{"formula": "Zr₅Ca₂O₁₂", "sg": "P1̄", "xc": "DFT (PBE)", "calculated lowest direct bandgap [eV]": 4.01}
{"formula": "V2O5", "sg": "C2/m", "xc": "r2SCAN+rVV10", "calculated lowest direct bandgap [eV]": 2.58, "lab value": "V2O5 (Pmmn): smallest direct gap = 2.3 eV (powder, diffuse reflectance)"}
{"formula": "RbNiMoF6", "sg": "F-43m", "xc": "r2SCANh", "calculated lowest direct bandgap [eV]": 4.10, "ρ_calc [g/cc]": 4.37}
{"formula": "TlAlF4", "sg": "P4/mmm", "xc": "hybrid DFT (HSE06)", "calculated lowest direct bandgap [eV]": 5.53}
{"formula": "RaLiF₃", "sg": "P6₃/mmc", "xc": "r2SCAN0", "calculated lowest direct bandgap [eV]": 10.88, "ρ_calc [g/cc]": 7.21, "energy relative to the most stable decomposition products [meV atom⁻¹]": 15}
{"formula": "YLuCl₆", "sg": "Amm2", "xc": "DFT (r2SCAN)", "calculated lowest direct bandgap [eV]": 4.23}
{"formula": "AlAgCs₂F₆", "sg": "Fm3̄m", "xc": "r2SCAN0", "calculated lowest direct bandgap [eV]": 6.91, "ρ_calc [g/cc]": 5.26, "energy relative to the most stable decomposition products [meV atom⁻¹]": -32}
{"formula": "Zn₄NaAsP₂", "sg": "R3̄m", "xc": "r2SCANh", "calculated lowest direct bandgap [eV]": 1.67, "ρ_calc [g/cc]": 4.58, "energy relative to the most stable decomposition products [meV atom⁻¹]": -6}
{"formula": "cesium antimonide", "sg": "P6₃/mmc", "xc": "hybrid DFT (HSE06)", "calculated lowest direct bandgap [eV]": 0.84, "lab value": "Cs3Sb (alloy, Fd-3m): band gap = 1.6 eV (300 K)"}
{"formula": "Cd₂AsP₃", "sg": "Pc", "xc": "hybrid DFT (HSE06)", "calculated lowest direct bandgap [eV]": 2.37}
{"formula": "Ga₂La₂SrO₇", "sg": "I4mm", "xc": "PBE0", "calculated lowest direct bandgap [eV]": 5.72, "ρ_calc [g/cc]": 6.79, "energy relative to the most stable decomposition products [meV atom⁻¹]": 57}
{"formula": "V₂Ni₅O₈F₄", "sg": "C2/m", "xc": "hybrid DFT (HSE06)", "calculated lowest direct bandgap [eV]": 3.91}
{"formula": "sodium periodate", "sg": "P2₁/c", "xc": "hybrid DFT (HSE06)", "calculated lowest direct bandgap [eV]": 2.92}
{"formula": "MnCa₂SbO₆", "sg": "P1̄", "xc": "DFT (r2SCAN)", "calculated lowest direct bandgap [eV]": 1.15}
{"formula": "CrTl₂Br₄", "sg": "P4/mmm", "xc": "DFT (r2SCAN)", "calculated lowest direct bandgap [eV]": 2.33}
{"formula": "BeB₂O₄", "sg": "R3̄", "xc": "DFT (r2SCAN)", "calculated lowest direct bandgap [eV]": 8.28}
{"formula": "VCuLi₂O₄", "sg": "Pmn2₁", "xc": "DFT (r2SCAN)", "calculated lowest direct bandgap [eV]": 1.62}
{"formula": "lithium hexafluorosilicate", "sg": "P2₁2₁2", "xc": "hybrid DFT (HSE06)", "calculated lowest direct bandgap [eV]": 10.86, "ρ_calc [g/cc]": 2.90, "energy relative to the most stable decomposition products [meV atom⁻¹]": -60, "lab value": "Li2SiF6 (hexagonal, P321): density = 2.8 g/cm³"}
{"formula": "Hg₃S₂", "sg": "C2/m", "xc": "HSE06+D3", "calculated lowest direct bandgap [eV]": 1.56, "calculated band gap including spin-orbit coupling [eV]": 0.94, "ρ_calc [g/cc]": 9.23, "energy relative to the most stable decomposition products [meV atom⁻¹]": 40}
{"formula": "CaCs₄Cl₆", "sg": "R3̄c", "xc": "r2SCAN+rVV10", "calculated lowest direct bandgap [eV]": 5.55}
{"formula": "manganese orthosilicate", "sg": "I4̄2m", "xc": "DFT (r2SCAN)", "calculated lowest direct bandgap [eV]": 2.27}
{"formula": "Ni₃Sr₂F₁₂", "sg": "R3̄", "xc": "r2SCAN+U", "calculated lowest direct bandgap [eV]": 0.85}
{"formula": "K3Ag3Bi2", "sg": "R-3m", "xc": "hybrid DFT (HSE06)", "calculated lowest direct bandgap [eV]": 1.49}
{"formula": "MnOF", "sg": "C2/m", "xc": "r2SCAN+U", "calculated lowest direct bandgap [eV]": 1.78}